Simulation summary

formula  symmetry  method  average volume per atom [Å^3/atom]  measured
Co₆MnHf₅  #71  r2SCAN  15.3  -
Sr₃CrB₃O₉  #148  r2SCAN+U  11.6  -
Ba2IrPtSn4  Amm2  r2SCAN  27.1  -
Sn₂Pd₂TaSc  #31  r2SCAN  20.6  -
VMgF₆  #2  r2SCAN+U  12.5  -
SrVSbO6  P-31c  r2SCAN  13.7  -
GaSrC  #12  r2SCAN  22.3  -
UBi₃Rb₄Te₈  #166  r2SCAN+rVV10  38.5  -
ScIrGe2  Immm  r2SCAN  17.7  -
C₂₄H₂₂O₁₂P₄Rb₂  #2  r2SCAN+rVV10  10.2  -
SiO2  C2/c  r2SCAN  17.9  volume = 17.22 Å³/atom (diffraction)
AcNi3Cu2  P6/mmm  r2SCAN  15.1  -
SnInPt₂Sr  #11  r2SCAN  23.4  -
ScCuTlSe₃  #11  r2SCAN+rVV10  24.2  -
ZnNiPuO6  C2/c  r2SCAN+U  11.2  -
K2GeSeS2  C2/m  r2SCAN+rVV10  28.4  -
ScPt2  Pnma  r2SCAN  16.4  -
MgSr₁₄Ba  #38  r2SCAN  54.6  -
VCe₂Rb₂Se₆  #12  r2SCAN+rVV10  31.3  -
mercury(II) hydroxide nitrate (Hg(NO₃)(OH))  #14  r2SCAN+rVV10  11.6  -
Fe₂CeSiC  #63  r2SCAN  14.2  -
Cs₃CmSb₂O₆  #164  r2SCAN  22.9  -
Ga₃CuIr₄  #139  r2SCAN  13.5  -
Rh₂HfSc  #225  r2SCAN  16.9  -
SnCuTe₂  #10  r2SCAN+rVV10  28.2  -
Mn4Se5S  C2/m  r2SCAN  20.9  -
CsFe2P6O18  C2/m  r2SCAN+U  14.6  -
GdSbO4  P21/c  r2SCAN  12.8  -
Sr2PdGaN  P21/m  r2SCAN  23.0  -
Er4RhIn  F-43m  r2SCAN  25.3  -
TcKBr₆Cl  #1  r2SCAN+rVV10  32.2  -
PaNa₇O₆  #146  r2SCAN  14.3  -